Simulation summary

tetragonal Zr4CoAu (I422) was studied in MACE-MPA-0 (machine-learned potential), where its volume equals 20.0 Å³/atom.

Within HSE06@PBE, the (010) surface of Al6As5P (Cm) (18.1 Å film) is found to have a theoretical smallest direct gap of 2.220 eV.

The (11-20) surface of TaP (P-6m2) (8.2 Å film) was studied in GGA-PBEsol, where its surface energy equals 2.84 J/m2.

monoclinic Ga4Al2As5N (Pm) was studied in PET-OMat-S (machine-learned potential), where its bulk modulus equals 69 GPa.

Within HSE06@PBE, the (10-10) surface of InGa5As6 (P31m) (18.2 Å film) is found to have a theoretical smallest direct gap of 1.455 eV.

Within GGA-PBEsol, the (100) surface of FeB-type TiSi (Pnma) (12.9 Å film) is found to have a work function of 2.98 eV.

trigonal Zn4S3Te (P3m1) was studied in GGA-PBEsol, where its elastic constant C33 equals 132.7 GPa, its elastic constant C44 equals 25.07 GPa, its Poisson's ratio (Hill average) equals 0.305, its longitudinal speed of sound in a polycrystal equals 4.802 km/s, its transverse speed of sound in a polycrystal equals 2.545 km/s and its elastic Debye temperature equals 305.6 K.

hexagonal LiO (P63/mmc) was studied in GGA-PBE, where its lattice constant a equals 3.159 Å, its lattice constant c equals 7.679 Å, its density equals 2.296 g/cm³, its mean distance to the nearest neighbour equals 1.808 Å and its mean distance from O to its nearest neighbour equals 1.549 Å. Experiment gives it a = 3.142, c = 7.65 Å (experimental geometry quoted from Föppl) and a density of 2.363 g/cm³ (hexagonal).

Within GGA-PBEsol, a (10-10) slab of hexagonal SnGe (P63mc) (7.5 Å film, hydrogen-capped) is found to have an electron affinity of 3.72 eV.

Within SevenNet-0 (machine-learned potential), FePtNi (P3m1) is found to have a volume of 12.8 Å³/atom.

Within HSE06@PBE, the (110) surface of HfGeTe4 (Cmc21) (11.5 Å film) is found to have a theoretical band gap of 1.13 eV. Experiment gives bulk HfGeTe4 (Cmc21) a band gap of 0.6 eV (UV-vis-NIR absorption).

Within GGA-PBE, a (11-20) slab of rhombohedral Cu2PBr (R3m) (5.5 Å film) (remark: doubtful: the cells may differ in a second way, such as a distortion that only some of them made, so their differences needn't come from the stated change) is found to have a mean distance to the nearest neighbour of 2.263 Å, a distance between the film's outermost nuclei of 4.496 Å and a shortest distance between two atoms of 2.122 Å.

Within GGA-PBEsol, the (11-20) surface of CuNbO3 (R-3c) (10.3 Å film) is found to have an electron affinity of 4.72 eV.

An As dopant on a S site (As_S) in rhombohedral CaPbS2 (R-3m) (1 in 14) was studied in PET-MAD-S 1.6 (machine-learned potential), where its substitution energy equals 2.13 eV.

A neutral C vacancy (V_C) (site 2 of 2) in 4H-SiC (P63mc) (32-atom cell) was studied in GGA-PBE, where its mean outward shift of the defect site's first shell of neighbours equals 0.003 Å and its largest shift of a host atom equals 0.088 Å.

A (010) slab of monoclinic GeSi2N4 (P21/m) (4.5 Å film) was studied in GGA-PBE, where its electron affinity equals 5.31 eV.